First-principles data

compound & symmetry & system & method & remark & result & experiment \\
\hline
MgHf(BO3)2 & R-3, No. 148 & - & r2SCAN+rVV10 & - & formation energy -3.1 eV per atom & - \\
Sr2LaAlO5 & Ima2 & - & an estimate of Ce³⁺'s light (r2SCAN+U ΔSCF and a learned potential's force constants) & - & estimated Stokes shift of Ce³⁺ 0.32 eV; estimated width of each of Ce³⁺'s two emission bands at 300 K 233 meV & - \\
LiNi5Sn3 & Cmcm, No. 63 & (110) surface, no spin & r2SCAN & - & work function 3.4 eV & - \\
Cu3AsS4 & P-43m, No. 215 & - & r2SCAN & - & bulk modulus 81 GPa & - \\
CuBe3AlO5 & R-3m & - & r2SCAN & - & volume 8 Å³ per atom & - \\
CaLaAlHfO6 & Pc, No. 7 & - & r2SCAN & - & formation energy -3.6 eV per atom & - \\
K5TlBi4Se2S8 & R-3m, No. 166 & - & r2SCAN+rVV10 & - & density 5.05 g/cm³; cohesive energy 3.26 eV/atom & - \\
KLiMn2As2 & P4/nmm, No. 129 & - & r2SCAN & - & formation energy -0.7 eV per atom & - \\
copper silver selenide & C2/m, No. 12 & - & HSE06 & - & calculated band gap 1.1 eV & - \\
Ho2Zn6Si3 & P-62m, No. 189 & - & r2SCAN & - & density 7.18 g/cm³; energy above competing phases 5 meV/atom; states at Fermi level 0.16 per eV per atom & - \\
NbCu2Au15In2 & Pm, No. 6 & - & HSE06 & - & net magnetic moment 0.0 μB per atom & - \\
Ba2ZnHfGeO3 & P4/nmm, No. 129 & - & r2SCAN & - & volume 18 Å³ per atom & - \\
Dy10TiSi9O34 & Cm, No. 8 & (010) surface & r2SCAN & - & surface energy 1.4 J/m² & - \\
CoNi2N & Cmmm, No. 65 & - & r2SCAN & - & volume 10 Å³ per atom & - \\
TiTa3Re4 & R-3m & (11-20) surface & r2SCAN & - & surface energy 3.4 J/m² & - \\
barium nickel niobate & P63/mmc, No. 194 & - & PBEsol & - & largest atomic moment 1.55 μB; magnetisation 0.00 T; lead of parallel spins over the best other order -2 meV per magnetic atom & Ba3NiNb2O9 (P-3m1): saturation moment per atom 0.1467 μB (polycrystal, in a saturating field, 1.4 K, high-field DC magnetization); Ba3NiNb2O9 (P-3m1): ordered moment 1.81 μB (for Ni, 2 K, neutron powder diffraction) \\
TaW3N6 & P63/mcm, No. 193 & - & r2SCAN & - & formation energy -0.8 eV per atom & - \\
LiIn2AsTe2 & I-4m2, No. 119 & - & HSE06 & - & calculated band gap 1.4 eV & - \\
fergusonite lanthanum niobate & - & - & r2SCAN & - & density 5.85 g/cm³; energy above competing phases -84 meV/atom; cohesive energy 7.05 eV/atom & density 5.906 g/cm³ (monoclinic, powder, X-ray density, XRD unit cell) \\
Zn4TeSe2S & I-42m, No. 121 & - & HSE06 & - & volume 24 Å³ per atom & - \\
Ti3GeN & Cmcm, No. 63 & (150) surface & r2SCAN & - & surface energy 2.1 J/m² & - \\
gallium(III) sulfide & Imm2, No. 44 & - & r2SCAN+rVV10 & - & formation energy -0.8 eV per atom & Ga2S3 (Cc): formation enthalpy -516.3 kJ/mol (298 K) \\
GaHfV2N2 & P63/mmc, No. 194 & - & r2SCAN & - & density 8.60 g/cm³; cohesive energy 5.87 eV/atom; states at Fermi level 0.257 per eV per atom & - \\
MgBeSi2P4 & I-4 & - & r2SCAN & - & calculated band gap 1.6 eV & - \\
Ti3V5O16 & Cm, No. 8 & - & r2SCAN+U & - & energy of a vacancy of O in a face 3.52 eV & - \\
Ni2IrPt & P4/mmm, No. 123 & - & r2SCAN & - & largest atomic moment 0.81 μB; magnetisation 0.00 T; size of the spin polarisation at Fermi level 0.00 %; lead of parallel spins over the best other order -34 meV per magnetic atom & - \\
La3ThW6O24 & P1, No. 1 & - & HSE06 & - & density 6.92 g/cm³ & - \\
La3NdO6 & Ia-3, No. 206 & - & r2SCAN & 4f moments left out & net magnetic moment 0.0 μB per atom & - \\
Sr12Ca4BiAs3Te10 & Pm & - & r2SCAN+rVV10 & - & shear modulus 21 GPa; Young's modulus 52 GPa & - \\
SrHf2ZrN4 & P2/m, No. 10 & - & r2SCAN & - & density 9.52 g/cm³; energy above competing phases 116 meV/atom; cohesive energy 6.60 eV/atom; states at Fermi level 0.21 per eV per atom & - \\
Zr3Bi2I2 & R-3m, No. 166 & - & a learned potential, on a structure that the potential relaxed and DFT didn't & - & volume by a learned potential, on a structure that it relaxed and DFT didn't 27.74 Å³ per atom; formation energy by a learned potential, on a structure that it relaxed and DFT didn't -0.617 eV per atom; energy above rivals by a learned potential, on a structure that it relaxed and DFT didn't 118 meV per atom & - \\
K4Na2(O2)3 & Pbca, No. 61 & - & HSE06+D3 & - & volume 16 Å³ per atom & - \\